Simulation summary

With mBJ, we obtain for CuZnP₂O₇ [No. 15] a magnetic moment per atom of 0.09 Bohr magnetons per atom.
With r²SCAN+rVV10, we obtain for a (110) slab of Ta-Mn-Fe compound Ta₂MnFe [No. 225] (6.4 Å slab) a magnetic moment per atom of 0.66 Bohr magnetons per atom.
With r²SCAN+rVV10, we obtain for SrFeO₂Cl [No. 12] (remark: not the ground state) a magnetic moment per atom of 1.00 Bohr magnetons per atom.
Calculations on the Fe-Pt-Pd compound Fe₄Pt₂Pd₃ [No. 12] with HSE06 yield a magnetic moment per atom of 1.65 Bohr magnetons per atom.
Calculations on LaPu₂B₆C₃ [No. 166] with PBEsol (remark: not the ground state) yield a magnetic moment per atom of 0.77 Bohr magnetons per atom.
With HSE12s, we obtain for a thin film exposing the (100) face of Y-Zn-Al compound Y₂Zn₂Al (~10 Å thick, indexed on the ordered crystal's axes, outermost Y replaced by Gd) a magnetic moment per atom of 1.10 Bohr magnetons per atom.
With PBEsol, we obtain for a (111) slab of L12 MnPd₃ (11.1 Å slab) a magnetic moment per atom of 1.15 Bohr magnetons per atom.
With vdW-DF, we obtain for a (11-20) slab of Fe-Ir-Pd compound FeIr₂Pd [No. 166] (4.0 Å slab) a magnetic moment per atom of 0.69 Bohr magnetons per atom.
Calculations on a (10-11) slab of PbMn₂Cl₆ (lead manganese chloride) [No. 162] (12.4 Å slab) with PBEsol yield a magnetic moment per atom of 1.11 Bohr magnetons per atom.
Calculations on a (001) slab of Rb₂VSe₅ (rubidium vanadium selenide) [No. 5] (4.9 Å slab) with PBEsol (remark: not the ground state) yield a magnetic moment per atom of 0.12 Bohr magnetons per atom.
With mTASK, we obtain for the (11-20) surface of RuTlTeO6 [P312] (7.9 Å film) a magnetic moment per atom of 0.14 Bohr magnetons per atom.
With HSE06, we obtain for Ti4RuCoCu2 [P4mm] a magnetic moment per atom of 0.22 Bohr magnetons per atom.
With r2SCAN, we obtain for the Rh-Co compound RhCo₄ [No. 166] a magnetic moment per atom of 1.62 Bohr magnetons per atom.
Calculations on a thin film exposing the (0001) face of Fe-Co compound Fe₂Co₃ (~8 Å slab cut parallel to the {111} planes of the cubic parent structure) with HSE06 yield a magnetic moment per atom of 2.39 Bohr magnetons per atom.
Calculations on a thin film exposing the (100) face of Mn₅Ge (manganese germanide) (thickness ≈ 7 Å) with LDA (remark: doubtful) yield a magnetic moment per atom of 0.67 Bohr magnetons per atom.
Calculations on the Co-Ni compound CoNi₄ [No. 87] with r²SCAN+rVV10 yield a magnetic moment per atom of 0.96 Bohr magnetons per atom.
With r2SCAN, we obtain for the (311) surface of L12 PtNi3 [Pm-3m] (5.4 Å film) a magnetic moment per atom of 0.78 Bohr magnetons per atom.
With r²SCAN+rVV10, we obtain for a (110) slab of Ti-Co-Cu compound Ti₅Co₄Cu [No. 123] (8.3 Å slab) (remark: doubtful) a magnetic moment per atom of 0.07 Bohr magnetons per atom.
With PBEsol, we obtain for a (0001) slab of Ta-Nb-Co compound TaNb₂Co₉ [No. 166] (6.2 Å slab) a magnetic moment per atom of 0.57 Bohr magnetons per atom.
Calculations on a (010) film of Pd5Ag (about 12 Å thick, with Ni for the outermost Pd) with HSE06 yield a magnetic moment per atom of 0.41 Bohr magnetons per atom.
Calculations on a (001) slab of V₄SiSe₈ [No. 216] (10.0 Å slab) with r2SCAN yield a magnetic moment per atom of 0.61 Bohr magnetons per atom.
With r2SCAN, we obtain for RuCoSi2 [P21] a magnetic moment per atom of 0.25 Bohr magnetons per atom.
Calculations on a thin film exposing the (111) face of Hf₂Co₆B (hafnium cobalt boride) (~9 Å thick, indexed on the ordered crystal's axes, outermost Co replaced by Ir) with PBEsol yield a magnetic moment per atom of 0.13 Bohr magnetons per atom.
With N12, we obtain for a (11-20) slab of Mn-Fe compound MnFe [No. 187] (8.5 Å slab) (remark: doubtful) a magnetic moment per atom of 0.53 Bohr magnetons per atom.
Calculations on a (11-20) slab of RbLiRhF₆ (rubidium lithium rhodium fluoride) [No. 149] (10.5 Å slab) with HLE16 yield a magnetic moment per atom of 0.11 Bohr magnetons per atom.
With OFR2, we obtain for MnGeSe4 [P2/m] a magnetic moment per atom of 0.46 Bohr magnetons per atom.
Calculations on a (101) slab of Ti-Nb-Ga compound Ti₄NbGa₃ [No. 140] (9.0 Å slab) with r2SCAN yield a magnetic moment per atom of 0.41 Bohr magnetons per atom.
Calculations on a (100) film of SrCo2Ga2 (about 10 Å thick, with Al for the outermost Ga) with PBEsol yield a magnetic moment per atom of 0.12 Bohr magnetons per atom.
With LDA, we obtain for the Co-Ni compound CoNi₃ [No. 44] a magnetic moment per atom of 0.89 Bohr magnetons per atom. Experiment gives CoNi3 (alloy, Fm-3m) a saturation moment per atom of 0.9625 μB (magnetic induction).
With HISS, we obtain for a (11-20) slab of BaReF₆ (barium rhenium fluoride) [No. 166] (11.2 Å slab) a magnetic moment per atom of 0.38 Bohr magnetons per atom.
Calculations on Ni₅Si (nickel silicide) [No. 59] with MS-PBEl yield a magnetic moment per atom of 0.30 Bohr magnetons per atom.
With vdW-DF-C09, we obtain for the Co-Ni-Cu compound Co₂NiCu [No. 156] a magnetic moment per atom of 0.91 Bohr magnetons per atom.